Computed values

[r2SCAN meta-GGA] SiGe in Cm, substitutional Sb on the Ge site (next to 1 Ge and 3 Si), -1% equibiaxial strain in (10-10) ∥ cubic {211}, replacing 1 in every 27 (remark: doubtful: it includes the strain energy of another functional's geometry): substitution energy = 1.11 eV
[DFT (PBE)] WRuN in P4/nmm: density of states within about 0.4 eV of the Fermi level = 0.696 states/eV per atom
[r2SCAN meta-GGA] (010) ZnCdSe₂ surface in Pmc2₁, film 7.2 angstroms in thickness: ionization potential = 5.89 eV
[PET-MAD-S 1.6 (machine-learned potential)] HfZrTi2O8 in C222 (remark: doubtful: the cell and its end members may not have kept one structure): energy of mixing from HfTiO4 and ZrTiO4 in the I-4m2 structure = 0.675 meV/atom
[DFT (PBE)] AlHf₃N in Cmcm (remark: doubtful: it includes the strain energy of another functional's geometry): energy of formation = -0.96 eV per atom
[DFT-LDA] FePO₃ in R3m, neutral P vacancy, 40 atoms per supercell: net spin moment of the cell = 3 μB, largest spin moment on one atom = 3.921 μB
[DFT (PBEsol)] GaYO₃ in I4/mcm: volume = 10.9 Å³ per atom
[DFT-LDA] 6H-CdI2 in P-3m1, sheet, 4 layers: ionization potential = 6.25 eV
[MACE-MPA-0 (machine-learned potential)] SnCd₂SiO₆ in R3: transverse speed of sound in a polycrystal = 2.984 km/s, elastic Debye temperature = 437.6 K
[r2SCAN meta-GGA] (110) Au₄Ti surface in I4/m, film 4.6 angstroms in thickness: mean distance to the nearest neighbour = 2.724 Å, distance between the film's outermost nuclei = 3.383 Å, shortest distance between two atoms = 2.710 Å
[DFT-LDA] Re3Co in P63/mmc: energy of formation = -0.10 eV per atom
[DFT (PBEsol)] (010) Mo₂Ta₂AsP₃ surface in Cm, film 6.6 angstroms in thickness: work function = 4.69 eV
[DFT-LDA] Al₂YLaO₆ in R32, substitutional Cd on the Al site, substitution level 1/8: net spin moment of the cell = 1 μB
[r2SCAN+rVV10] rhombohedral graphite (C): volume = 8.7 Å³ per atom [lab value: volume = 8.74 Å³/atom (diffraction)]
[DFT (PBE)] (110) AlAuLaMg surface in F-43m, film 12.7 angstroms in thickness: work function = 3.46 eV
[RPBE+D3] Ga₃InN₄ in P3m1, neutral In vacancy, 32 atoms per supercell, pure elements as reference (remark: doubtful: it includes the strain energy of another functional's geometry): defect formation energy = 5.33 eV